Simulation summary

In3Al2P3Sb2 (Imm2, No. 44); HSE06; calculated band gap 1.16 eV
InGa3P2As2 (R3m, No. 160), at 8 GPa; PBEsol; elastic Debye temperature 338.1 K
cubic KOsO3; LAK; density of states within about 0.2 eV of the Fermi level 0.637 states/eV per atom
SrHOBr (C2/m, No. 12); PBEsol; shear modulus (Hill average) 9.53 GPa; Young's modulus (Hill average) 25.70 GPa; Poisson's ratio (Hill average) 0.348; longitudinal speed of sound in a polycrystal 3.282 km/s; transverse speed of sound in a polycrystal 1.584 km/s
Fe5CoNi2 (I4/mmm), +1% biaxial strain in the (001) plane; PBEsol; net magnetic moment 1.92 μB/atom
Pt3NiS8 (R-3m, No. 166), +1.6% isotropic strain within the (10-10) plane; r²SCAN+D3(BJ); volume 19.6 Å³/atom
CdPb4Te5 (I4/mmm, No. 139); r2SCAN (remark: doubtful); hole mass (harmonic mean over directions) 0.170 m_e
AuS2Cl (C2221, No. 20), [100] axis strained uniaxially by +0.5%; r2SCAN; calculated band gap 1.22 eV
In2Al2SbAs3 (Cmmm, No. 65); PET-MAD-S 1.6 (machine-learned potential) (remark: without LO-TO splitting); highest zone-center phonon frequency 258 cm-1
Sc6HfGeN (F-43m); PBEsol; density of states within about 0.2 eV of the Fermi level 1.021 states/eV per atom
B2 PuSe; PBEsol; net magnetic moment 2.96 μB/atom
Nb3Au (Pm-3n, No. 223), [001] axis strained uniaxially by -0.75%; r2SCAN; volume 17.7 Å³/atom; vs measured: unstrained Nb3Au (Pm-3n): volume 17.56 Å³/atom (diffraction)
Zr3CoPd2Ge3 (Amm2, No. 38); MACE-MPA-0 (machine-learned potential) (remark: without LO-TO splitting); highest zone-center phonon frequency 237 cm-1
BaNd2O4 (Cmcm, No. 63); PBEsol; volume 16.6 Å³/atom
ErMnO3 (P63cm, No. 185); PBE+U; formation energy -3.09 eV/atom
FeCl2F6 (R-3, No. 148); LDA; net magnetic moment 0.22 μB/atom